DFT results

## cubic diamond (C)
DFT (PBEsol) results
density ρ: 3.552 g/cm³
mean nearest-neighbor separation: 1.539 Å
unit-cell parameter a: 3.555 Å
average nearest-neighbor distance at the 4-coordinate C site: 1.539 Å
measured: density = 3.51 g/cm³ (diamond, 298 K, type I), a = 3.56 Å (diamond)

## Sr2TiNbSe6 in P4/mmm
DFT (PBE) results
density ρ: 5.032 g/cm³
mean nearest-neighbor separation: 2.711 Å
unit-cell parameter a: 5.065 Å
unit-cell edge length c: 10.16 Å
average nearest-neighbor distance at the 2-coordinate Se site: 2.535 Å

## Al$_2$SiO$_5$ in Cmcm, no. 63
DFT (PBE) results
density ρ: 3.506 g/cm³
mean nearest-neighbor separation: 1.801 Å
unit-cell parameter a: 3.586 Å
unit-cell parameter b: 9.311 Å
unit-cell edge length c: 9.194 Å
min. NN distance for Al: 1.834 Å
measured: Al2SiO5 (β): density = 3.25 g/cm³

## Ir$_2$Hg$_2$O$_7$ in Fd$\bar{3}$m, no. 227
DFT (PBE) results
density ρ: 10.87 g/cm³
mean nearest-neighbor separation: 2.034 Å
unit-cell parameter a: 10.31 Å
average nearest-neighbor distance at the 6-coordinate Ir site: 1.960 Å

## In$_8$P$_3$As$_5$ in Pm, no. 6, Pm order with 33% unlike pairs
DFT (r2SCAN) results
density ρ: 5.245 g/cm³
mean nearest-neighbor separation: 2.597 Å
unit-cell parameter a: 7.384 Å
unit-cell parameter b: 4.266 Å
unit-cell edge length c: 14.15 Å
conventional unit cell angle β: 100.1 °

## Cd$_2$HgS$_3$ in Imm2, no. 44
DFT (PBE) results
density ρ: 5.469 g/cm³
mean nearest-neighbor separation: 2.574 Å
unit-cell parameter a: 4.216 Å
unit-cell parameter b: 12.63 Å
unit-cell edge length c: 5.949 Å
average nearest-neighbor distance at the 4-coordinate S site: 2.579 Å

## Na$_2$FBr in R$\bar{3}$m, no. 166
DFT (PBEsol) results
density ρ: 3.198 g/cm³
mean nearest-neighbor separation: 2.581 Å
unit-cell parameter a: 3.746 Å
unit-cell edge length c: 18.57 Å
average nearest-neighbor distance at the 6-coordinate Br site: 2.853 Å

## 3R-NbSe$_2$ in R3m, no. 160
PBE+D3(BJ) results
density ρ: 6.618 g/cm³
mean nearest-neighbor separation: 2.593 Å
unit-cell parameter a: 3.422 Å
unit-cell edge length c: 18.62 Å
average nearest-neighbor distance at the 3-coordinate Se site: 2.595 Å
measured: a = 3.45, c = 18.88 Å (diffraction); NbSe2 (P63/mmc): density = 6.3 g/cm³

## Li$_2$TaSbO$_6$ in R3, no. 146
DFT (PBEsol) results
density ρ: 6.566 g/cm³
mean nearest-neighbor separation: 1.966 Å
unit-cell parameter a: 5.138 Å
unit-cell edge length c: 13.69 Å
average nearest-neighbor distance at the 6-coordinate Sb site: 1.992 Å

## GaAl$_2$BP$_4$ in Cm, no. 8
DFT (PBE) results
density ρ: 2.936 g/cm³
mean nearest-neighbor separation: 2.205 Å
unit-cell parameter a: 25.04 Å
unit-cell parameter b: 3.632 Å
unit-cell edge length c: 6.443 Å
conventional unit cell angle β: 93.93 °

## ZrNi$_4$Zn in F$\bar{4}$3m, no. 216, -1.6% uniaxial strain along [001]
DFT (PBEsol) results
density ρ: 8.752 g/cm³
mean nearest-neighbor separation: 2.467 Å
smallest first-neighbour distance of zirconium: 2.743 Å
longest Zr–neighbour distance in the first coordination sphere: 2.889 Å
average transverse strain: 0.612 %

## MgAg$_2$SiO$_4$ in P$\bar{3}$m1, no. 164
DFT (PBE) results
density ρ: 4.919 g/cm³
mean nearest-neighbor separation: 1.975 Å
unit-cell parameter a: 2.864 Å
unit-cell edge length c: 15.78 Å
average distance from the Ag site to its first coordination shell: 2.083 Å